Simulation summary

crystal	symmetry	case	method	K$_0$ [GPa]	measured
Sc$_6$Cu$_{23}$	Fm-3m	-	DFT-r2SCAN	125	-
Li3AuO	Pm-3m	-	r2SCAN+rVV10	58	-
elpasolite Rb$_2$NaGaF$_6$	-	-	DFT-r2SCAN	49	-
BiInSn$_6$Te$_8$	Fm-3m	-	DFT-r2SCAN	42	-
Mg$_{38}$GeO$_{40}$	P2/m	-	DFT-r2SCAN	163	-
KCaAs	P4/nmm	-	DFT-r2SCAN	24	-
B4BiO12Sc2Y	P1, #1	-	DFT-r2SCAN	111	-
Mn$_2$Co$_4$AlSb	I4$_1$/amd	-	DFT-r2SCAN	190	-
Hf4ZrC4	I4/m	-	DFT-r2SCAN	201	-
CaZr3C2N2	R-3m	-	DFT-r2SCAN	199	-
BaNiC$_2$	P4/nmm	-	DFT-PBEsol	65	-
Sc$_3$O$_4$F	Cc	-	DFT-r2SCAN	149	-
MgNiPdIn	F-43m	-	DFT-r2SCAN	122	-
NaLiRh$_5$Au$_5$In$_{20}$	Cm	-	DFT-r2SCAN	87	-
V$_3$W$_2$O$_{12}$	Pbcn	-	DFT-r2SCAN	90	-
Ru$_5$GaAl$_7$	I4mm	-	DFT-r2SCAN	193	-
NiAl	P2$_1$3	nonmagnetic calculation	DFT-r2SCAN	170	NiAl (Pm-3m): bulk modulus 158 GPa
BaMg$_5$Ge$_3$	Cmcm	-	DFT-r2SCAN	48	-
Y$_5$Ru$_3$	P6$_3$/mcm	-	DFT-PBEsol	85	-
Hf$_8$Zr$_8$C$_{12}$F$_9$	P-3m1	-	DFT-PBEsol	135	-
Zn$_5$O$_4$F$_2$	Pnnm	-	DFT-r2SCAN	143	-
NaCaIr2O6	Pmmn	-	DFT-r2SCAN	129	-
half-Heusler LiAlGe	-	-	DFT-r2SCAN	62	-
Hf3Zr4Pd4	P4/nmm	-	DFT-PBEsol	141	-